Calculated properties

compound & space group & system & method & remark & result & experimental value \\
\hline
tetragonal MgAg4Zn2Ga & P4/mmm & - & MACE-MPA-0 (machine-learned potential) & doubtful: it relaxed to a cell whose proportions differ from the given one's by over 8% & shear modulus (Hill average) 16.48 GPa; Young's modulus (Hill average) 46.07 GPa; elastic constant C11 113.1 GPa; elastic constant C12 39.27 GPa; elastic constant C13 73.05 GPa; elastic constant C33 80.28 GPa & - \\
monoclinic CsZnAs & C2/m & at 1 GPa & MS0 & - & calculated band gap 1.14 eV & - \\
tetragonal CoCuGa2 & I-4m2 & - & DFT-PBEsol & - & density of states within about 0.2 eV of the Fermi level 0.369 states/eV per atom; mean Fermi velocity 4.953 10⁵ m/s & - \\
AlSb & - & at 3 GPa & DFT-HSE06 & - & volume 28.0 Å³ per atom & AlSb (F-43m) at ambient pressure: volume 28.86 Å³/atom (diffraction) \\
triclinic RbHSe & P-1 & - & DFT-r2SCAN & - & static dielectric constant 5.5 & - \\
NiAuCu2 & R3m & - & DFT-PBEsol & - & volume 12.8 Å³ per atom & - \\
KY2FeO6 & R-3 & - & TPSSh & - & net magnetic moment 0.30 μB per atom & - \\
trigonal KLiBe2P2 & P-3m1 & - & HSE12s & - & calculated band gap 2.09 eV & - \\
tetragonal ZrS & P4/nmm & +2% biaxial strain in the (001) plane, other dimensions held & DFT-PBEsol & - & calculated band gap 0.00 eV & unstrained ZrS (NaCl type, Fm-3m): band gap 0 eV (a metal, no gap) \\
tetragonal CaMg2NSb & P4/mmm & - & SCAN+rVV10 & - & hole mass (harmonic mean over directions) 0.105 m_e & - \\
CuSi2 & P4/mmm & - & WC & - & volume 13.9 Å³ per atom & - \\
inverse perovskite Ti3InN & - & - & PBEsol+DMFT & - & largest lasting moment of a d shell in the paramagnet 0.249 μB; largest instantaneous moment of a d shell 1.619 μB; mass enhancement of the quasiparticles 1.323 & - \\
rhombohedral BeCdZn2Te4 & R3m & - & MACE-MPA-0 (machine-learned potential) & - & shear modulus (Hill average) 19.17 GPa; Young's modulus (Hill average) 50.60 GPa; elastic constant C11 75.11 GPa; elastic constant C12 32.92 GPa; elastic constant C13 28.33 GPa; elastic constant C33 92.32 GPa & - \\
rhombohedral Sc2Te3 & R-3c & - & PET-OMAD-S (machine-learned potential) & - & volume 29.3 Å³ per atom & Sc2Te3 (Fddd): volume 29.41 Å³/atom (298 K, diffraction) \\
tetragonal MgO & P4_2/mnm & - & BEEF-vdW & without LO-TO splitting & highest zone-center phonon frequency 607 cm⁻¹ & MgO (rocksalt, Fm-3m): highest zone-centre phonon 396 cm⁻¹ (single crystal, 300 K, infrared spectroscopic ellipsometry) \\
monoclinic GeSi7 & Cm & - & PET-OMat-S (machine-learned potential) & - & volume 20.8 Å³ per atom & - \\
Cd2PtAg & P4/mmm & - & DFT-r2SCAN & - & resistivity times mean free path, ρλ (along c) 9.687 10⁻¹⁶ Ω m² & - \\
monoclinic PdNb2Te6 & C2/m & - & rVV10 & - & lowest optical phonon at the zone centre (negative if imaginary) 45.81 cm⁻¹ & - \\
tetragonal Y4RuCo & I422 & - & DFT-PBEsol & - & lowest optical phonon at the zone centre (negative if imaginary) 65.09 cm⁻¹ & - \\
rhombohedral Sc2AsSe & R-3m & - & LAK & - & formation energy -1.59 eV per atom & - \\
α-oxygen (O) & - & at 3 GPa & DFT-r2SCAN & - & net magnetic moment 1.00 μB per atom & - \\
tetragonal AgPdSn2 & P4/mmm & - & DFT-PBEsol & - & density of states within about 0.2 eV of the Fermi level 0.394 states/eV per atom; mean Fermi velocity 8.190 10⁵ m/s; elastic constant C11 102.1 GPa; elastic constant C12 70.49 GPa; elastic constant C13 84.93 GPa; elastic constant C33 98.52 GPa & - \\
Li2SiS3 & Cmc21 & at 8 GPa & r2SCAN+D3(BJ) & without LO-TO splitting & highest zone-center phonon frequency 642 cm⁻¹ & - \\
Hf2TiS6 & C2/m & - & MACE-MPA-0+D3(BJ) (machine-learned potential) & - & formation energy -1.59 eV per atom & - \\
cubic HfMoZn4 & F-43m & - & rMS-RPBEl & - & formation energy -0.17 eV per atom & - \\
kyawthuite (SbBiO4) & C2/c & - & DFT-HSE06 & - & mean distance from the Sb site to its 6 nearest neighbours 2.000 Å & - \\
trigonal NiPTe & P3m1 & - & RPA@r2SCAN & doubtful: it includes the strain energy of another functional's geometry & formation energy -0.05 eV per atom & - \\
hexagonal ScSe & P6_3/mmc & - & DFT-PBEsol & without LO-TO splitting & highest zone-center phonon frequency 267 cm⁻¹ & - \\
orthorhombic BaYCuSe3 & Cmcm & - & DFT-HSE06 & - & volume 26.0 Å³ per atom & - \\
monoclinic KCd2InTe3Se & Cm & - & DFT-r2SCAN & doubtful: the cell and its end members may not have kept one structure & energy of mixing from KCd2InSe4 and KCd2InTe4 in the I-42m structure 0.978 meV/atom & - \\
monoclinic Al2ScPd2 & C2/m & on the lattice of Mg2ScPd2 & DFT-r2SCAN & - & density of states within about 0.2 eV of the Fermi level 0.296 states/eV per atom & - \\
monoclinic YPbGe & Pm & - & vdW-DF3-opt1 & - & volume 24.1 Å³ per atom & - \\